Computed values

Compound; Symmetry; System; Functional; Remark; Result; experimental value
ZrTiO4; P21; (100) surface, 14.5 Å film; LDA; -; electron affinity (EA) 5.09 eV; -
zinc-blende SnGe; -; -; r2SCAN+rVV10; -; volume 28.5 Å³ per atom; -
In4GaP5; Imm2; -; PBEsol+D3(BJ); doubtful: it includes the strain energy of another functional's geometry; formation energy per atom -0.19 eV atom⁻¹; -
HfZrSi2O8; I-4; F substituting for O (site 1 of 2), 1 in 16; PBE; -; "unit-cell edge length a 4.799 Å; c-axis lattice parameter 10.62 Å; d_avg (doped site to nearest atom) 1.724 Å; relative variation of the volume per atom 1.735 %"; -
SnF2; P41212; (001) surface, 6.4 Å film; PBE; -; specific surface energy 0.31 J/m²; -
trigonal PbCdSnTe₃ (lead cadmium tin telluride); P3m1; -; AM05; -; calculated bandgap energy 0.00 eV; -
NaBi; P4/mmm; -; r2SCAN; -; N(E) within ~0.4 eV of E_F 0.342 states/eV per atom; -
MgTe (magnesium telluride); -; (101̄0)-cut slab, t ≈ 12 Å, outermost Te atoms replaced with Se; HSE06@PBE; -; electron affinity (EA) 3.19 eV; -
α-Si3N4; P31c; -; LDA; -; formation energy per atom -1.46 eV atom⁻¹; formation enthalpy = -828.9 kJ/mol (α)
3R-tungsten(IV) sulfide; -; two-dimensional (2D) nanosheet, 3L; PBE+D3(BJ); -; "average nearest-neighbor distance 2.409 Å; z_max − z_min of the atomic positions 15.27 Å; average layer-to-layer distance 6.060 Å"; -
hexagonal SrAlSi (strontium aluminum silicide); P6̄m2; -; PBEsol; -; N(E) within ~0.4 eV of E_F 0.397 states/eV per atom; -
triclinic Ga₆P₃Sb₂As; P1; neutral Sb vacancy (V_Sb), calculated in a cell of 48 atoms; r2SCAN; -; "average outward displacement of the defect's nearest neighbors -0.489 Å; maximum change in position of a host atom 0.684 Å"; -
antifluorite dimagnesium stannide (111) surface; Fm3̄m; 15.6 Å thick film; PBEsol; -; specific surface energy 0.51 J/m²; -
tetragonal intermetallic Co₂NiAl (100) surface; I4/mmm; 5.3 Å thick film; PBE; -; specific surface energy 2.21 J/m²; -
trigonal Nb₂S₃Se; P3m1; neutral Se vacancy (V_Se), 24 atoms per supercell, pure elements as reference; optB88-vdW; doubtful: it includes the strain energy of another functional's geometry; formation enthalpy 1.85 eV; -
Ru5Rh2; C2/m; (100) surface, 4.4 Å film; r2SCAN; -; calculated bandgap energy 0.00 eV; -
trigonal InBNAs; P3m1; -; LDA; -; calculated bandgap energy 0.00 eV; -
trigonal W₂S₃Se; P3m1; -; HSE06; -; "calculated largest gap near E_F 1.184 eV; calculated highest occupied to lowest unoccupied eigenvalue gap 1.184 eV"; -
orthorhombic TiIrO₄ (titanium iridium oxide); Cmmm; neutral Ir vacancy (V_Ir), calculated in a cell of 24 atoms; PBEsol; -; N(E) within ~0.4 eV of E_F 0.510 states/eV per atom; -
trigonal In₃AsSb₂; P3̄m1; neutral H interstitial (Hᵢ), calculated in a cell of 24 atoms; PBE; -; N(E) within ~0.4 eV of E_F 0.418 states/eV per atom; -
trigonal SnPtSSe₃; P3m1; P substituting for Se (P_Se) (site 1 of 3), 1/12 substitution; PBE+rVV10L; -; N(E) within ~0.4 eV of E_F 0.235 states/eV per atom; -
orthorhombic ZrAs₂ (zirconium diarsenide); Pnma; neutral As vacancy (V_As) (7-fold site), calculated in a cell of 24 atoms; LDA; -; "average outward displacement of the defect's nearest neighbors 0.008 Å; maximum change in position of a host atom 0.122 Å"; -
As₂Se₃ (diarsenic triselenide); -; two-dimensional (2D) nanosheet; revTPSS; -; m_h* (harmonic average over directions) 0.380 m_e; -
trigonal GaBSb₂ (112̄0) surface; P3m1; 4.0 Å thick film; PBE+D3; doubtful: it includes the strain energy of another functional's geometry; specific surface energy 0.52 J/m²; -
HfO₂ (hafnium(IV) oxide); -; (001)-cut slab, t ≈ 8 Å, outermost Hf atoms replaced with Ge; RPBE; -; ionization energy 6.87 eV; -
WP2; C2/m; (100) surface, 7.4 Å film; MACE-MPA-0 (machine-learned potential); -; specific surface energy 1.59 J/m²; -
hexagonal WO₂ (tungsten(IV) oxide); P6₃/mmc; two-dimensional (2D) nanosheet, 1 ML; PBE0@PBE; -; calculated bandgap energy 2.79 eV; -
monoclinic Cs₆InAs₃ (cesium indium arsenide); P2₁/m; (010) face, 6.5 Å thick film; HSE06@PBE; -; electron affinity (EA) 1.40 eV; -
monoclinic copper difluoride; -; -; PBEsol; -; volume 11.2 Å³ per atom; volume = 11.57 Å³/atom (diffraction)
monoclinic B₅N₂P₂As; Cm; -; r2SCAN; -; "calculated largest gap near E_F 0.346 eV; calculated highest occupied to lowest unoccupied eigenvalue gap 0.346 eV"; -
orthorhombic ZnAl₂P₂I₂; Fmm2; two-dimensional (2D) nanosheet, 1 ML; PBE+D3(BJ); -; cleaving energy 0.33 J/m²; -
rhombohedral intermetallic W₆Mo (112̄0) surface; R3̄; 11.9 Å thick film; PW91; -; E_vac − E_F 4.02 eV; -